Task: estimate the the study of doping limits (r²SCAN, against HSE06's band edges) result for Ga3SiCN3 [Pmn21].
Answer: p-type dopability limit above the valence band edge 1.91 eV, n-type dopability limit below the conduction-band minimum (CBM) 0.95 eV and larger of the doping-limit offsets E<sub>C</sub> − E<sub>lim</sub>(n) and E<sub>lim</sub>(p) − E<sub>V</sub> 1.91 eV

Q: What does r²SCAN give for Co<sub>3</sub>Y [Cmcm]?
A: The magnetic moment is 1.0 Bohr magnetons per atom.
Experiment gives Co3Y (R-3m) a saturation moment per atom of 0.3125 μB (polycrystal, 4.2 K, magnetisation isotherms to 10 T).

Q: What does r²SCAN+U give for Mo<sub>2</sub>O<sub>9</sub>Zn<sub>3</sub> [P2<sub>1</sub>/m]?
A: The density is 4.31 g cm⁻³ and the signed distance to the hull of all other phases (positive above) is 13 meV per atom.

Q: What does r²SCAN give for Ba2Zr3MoF20 [P1] (remark: the magnetic order is undecided)?
A: The maximum local magnetic moment is 1.07 μ_B, the saturation magnetisation μ_0M_s is 0.06 T and the energy gain of the FM state over the most stable alternative spin configuration is 0.0 meV per magnetic atom.

Q: What does r²SCAN give for the (11-21) face of AlGe<sub>3</sub>Mo<sub>2</sub> [P3<sub>2</sub>12]?
A: The surface energy σ is 1.9 J/m^2.

Task: estimate the r²SCAN result for MgInCrS4 [Imma].
Answer: magnetic moment 0.0 Bohr magnetons per atom

Task: estimate the r²SCAN result for Ni4Ta2O9 [Pbcn].
Answer: E<sub>form</sub> -2.1 eV/atom

Task: estimate the the study of adsorption in BEEF-vdW (on RPBE's structures) result for the (101) face of L10 PdZn [P4/mmm].
Answer: BEEF-vdW ensemble uncertainty in the O adsorption energy 0.22 eV, standard deviation σ<sub>BEEF</sub> of the binding energy of adsorbed OOH 0.29 eV and BEEF-vdW ensemble uncertainty in the adsorption energy difference between O and OOH 0.16 eV

Task: estimate the r²SCAN result for the (131) surface of Fe5Co [Cmmm].
Answer: E<sub>vac</sub> − E<sub>F</sub> 4.9 eV

Q: What does r²SCAN give for AgCdCuS<sub>4</sub>Si [I-4]?
A: The shear modulus G is 23 GPa and the Young's modulus of elasticity is 63 GPa.

Task: estimate the r²SCAN result for the (01-12) face of Fe<sub>4</sub>Ga<sub>2</sub>Rh [R-3m].
Answer: surface energy σ 2.0 J/m^2

Q: What does HSE06+D3 give for As<sub>2</sub>Se<sub>3</sub> [R-3m]?
A: The E<sub>form</sub> is -0.1 eV/atom.
As measured, As2Se3 (phase not stated) has a formation enthalpy of -102.51 kJ/mol, or -0.21249 eV/atom (single crystal, 298.15 K).

Task: estimate the r²SCAN result for Cr23C6-type B<sub>6</sub>Fe<sub>23</sub> [Fm-3m].
Answer: elongation of the crystal's equilibrium form 1, Wulff shape flatness 1, average surface energy of the equilibrium crystal shape 2.53 J/m^2, energy of formation of a 5 nm nanocrystal 0.086 eV/atom and sphericity (Wulff construction) 0.97

Q: What does GGA-PBEsol give for S<sub>2</sub>Sc<sub>4</sub>Te [Cmcm]?
A: The density is 4.48 g cm⁻³, the signed distance to the hull of all other phases (positive above) is 17 meV per atom and the DOS(E<sub>F</sub>) is 0.59 per eV per atom.

Q: What does r²SCAN give for O<sub>5</sub>ScTi<sub>2</sub> [C2/c]?
A: The density is 4.12 g cm⁻³, the signed distance to the hull of all other phases (positive above) is 17 meV per atom, the cohesive energy E<sub>c</sub> is 6.88 eV/atom and the DOS(E<sub>F</sub>) is 0.19 per eV per atom.

Task: estimate the r²SCAN+rVV10 result for CuGaS<sub>4</sub>Sn [P4<sub>1</sub>22].
Answer: calculated energy band gap 1.0 eV

Q: What does r²SCAN give for BaO<sub>4</sub>Yb<sub>2</sub> [Pnma] (remark: the magnetic order is undecided)?
A: The maximum local magnetic moment is 0.92 μ_B, the saturation magnetisation μ_0M_s is 0.22 T and the energy gain of the FM state over the most stable alternative spin configuration is 0.0 meV per magnetic atom.

Q: What does r²SCAN give for Hf2Zn [I4/mmm]?
A: The shear modulus G is 65 GPa and the Young's modulus of elasticity is 165 GPa.

Task: estimate the r²SCAN+rVV10 result for the (11-20) face of AlTiZr [P6<sub>3</sub>/mmc].
Answer: surface energy σ 2.1 J/m^2

Task: estimate the HSE result for Mg2In2Se4S [P-3m1].
Answer: calculated energy band gap 1.7 eV

Task: estimate the band alignment (HSE06, as a correction to r²SCAN+rVV10) result for the (10-10) surface of CaP [P-62m] (against: water).
Answer: HSE06 driving force for photocatalytic H₂ evolution at pH 7 1.73 eV, HSE06 driving force for water oxidation at pH 7 -1.94 eV and lower of the HSE06 driving forces for hydrogen and oxygen evolution at pH 7 -1.94 eV

Task: estimate the QSGW with the vertex result for chalcopyrite GeP<sub>2</sub>Zn.
Answer: bandgap E<sub>g</sub> (QSGW + vertex) 2.09 eV and minimum direct band gap from QSGW with vertex corrections 2.18 eV
Experimentally, it has a band gap of 2.0 eV (single crystal, absorption edge and electroreflectance) and a smallest direct gap of 2.34 eV (chalcopyrite, 298 K, at Gamma).

Q: What does r²SCAN+rVV10 give for Hf5Ga3 [P63/mcm]?
A: The E<sub>form</sub> is -0.5 eV/atom.
Measurements on it find a formation enthalpy of -0.47 eV per atom (give or take 0.022, by direct synthesis calorimetry).

Q: What does r²SCAN give for GdO<sub>9</sub>Ta<sub>3</sub> [Pnma]?
A: The E<sub>form</sub> is -3.3 eV/atom.

Task: estimate the r²SCAN result for Cu<sub>2</sub>PS<sub>4</sub> [I-42m].
Answer: magnetic moment 0.1 Bohr magnetons per atom

Q: What does r²SCAN give for Al<sub>6</sub>Fe<sub>5</sub>Mn [Cmmm] (nonmagnetic calculation)?
A: The calculated energy band gap is 0.0 eV.

Q: What does HSE give for O<sub>4</sub>VZr [P2/c]?
A: The calculated energy band gap is 2.4 eV.

Task: estimate the r²SCAN result for B<sub>5</sub>Ir<sub>2</sub>Mo<sub>2</sub>Pt [Amm2].
Answer: magnetic moment 0.0 Bohr magnetons per atom

Task: estimate the r²SCAN result for TeF4 [P212121].
Answer: shear modulus G 8 GPa and Young's modulus of elasticity 19 GPa

Task: estimate the r²SCAN result for K<sub>2</sub>O<sub>3</sub>Te [P-3].
Answer: volume 20 Å^3/atom
When K2O3Te (P-3) is measured, the volume is 20.11 Å³/atom (diffraction).

Q: What does r²SCAN give for the (10-11) face of PaRu<sub>3</sub>Sc<sub>3</sub> [R3m]?
A: The surface energy σ is 1.5 J/m^2.

Task: estimate the r²SCAN result for the (110) face of Hf<sub>2</sub>InNb [Cmcm] (remark: on (110), next to Hf).
Answer: r2SCAN E<sub>act</sub> for H<sub>2</sub>O_ads dissociation 0.28 eV and energy of the H<sub>2</sub>O dissociation transition state with the r2SCAN functional -0.744 eV